Computed values

- Ba1 Hf1 Li2 Se4 in I-42m, no. 121: LMBJ computed direct gap E_g,dir 3.157 eV
- Cs2HfO3 in Cmcm: DD-RSH-CAM computed direct gap E_g,dir 6.992 eV
- In3Al2Sb2As3 in Imm2: hybrid DFT (HSE06) computed direct gap E_g,dir 0.658 eV
- Ba3 O6 Pb1 Sr2 in C2, no. 5: hybrid DFT (HSE06) computed direct gap E_g,dir 3.804 eV
- Na2FeC5N6H4O3 in Pnnm, -3% biaxial strain in the (001) plane, other dimensions held: hybrid DFT (HSE06) computed direct gap E_g,dir 4.029 eV, direction-averaged hole mass m_h (harmonic mean) 3.968 m0; vs experiment: unstrained Na2FeC5N6H4O3 (Pnnm): optical gap = 2.45 eV (single crystal, along a, 100 K, polarized absorption)
- Al2 As5 B2 Ga1 in R3m, no. 160, in the InAl2B2As5 lattice: DFT (r2SCAN) computed direct gap E_g,dir 0.450 eV
- SnGa4S7 in Pc: SCAN computed direct gap E_g,dir 2.860 eV; vs experiment: band gap = 3.1 eV
- Ga3 Se2 Te1 in C2/m, no. 12: HSE12 computed direct gap E_g,dir 2.271 eV
- B3 beryllium sulfide, under biaxial strain of -1% in the (001) plane: hybrid DFT (HSE06) computed direct gap E_g,dir 6.808 eV, direction-averaged hole mass m_h (harmonic mean) 0.455 m0, strain energy E_s 1.675 meV/atom, average of the two in-plane principal stresses (tension taken as positive) -1.887 GPa
- C6H12N2O8 in P-1, no. 2: r2SCAN+D3(BJ) computed direct gap E_g,dir 4.110 eV
- B2 Ge2 H12 N2 in P21/c, no. 14: DD-PBE0 computed direct gap E_g,dir 6.521 eV
- ScInAl2N4 in P3m1, -3% uniaxial strain along [0001], other dimensions held: GW (G0W0 from PBEsol) computed direct gap E_g,dir 3.045 eV
- C6H12N3OP in R3m, no. 160: HSE06+D3 computed direct gap E_g,dir 5.600 eV, direction-averaged hole mass m_h (harmonic mean) 1.941 m0
- Cd1 Cu2 S4 Si1 in Pmn21, no. 31, at 7.5 GPa: hybrid DFT (HSE06) computed direct gap E_g,dir 2.675 eV, median optical transition energy 7.264 eV; vs experiment: Cd1 Cu2 S4 Si1 (orthorhombic, Pmn21) at ambient pressure: band gap = 2.45 eV
- 2H-copper aluminum oxide, +1.6% [11-20] uniaxial strain: hybrid DFT (HSE06) computed direct gap E_g,dir 3.979 eV, strain energy E_s 2.089 meV/atom, uniaxial stress σ (positive in tension) 4.256 GPa
- S7 Sb4 Si1 in P-3m1, no. 164: GW (G0W0 from HSE06) computed direct gap E_g,dir 0.669 eV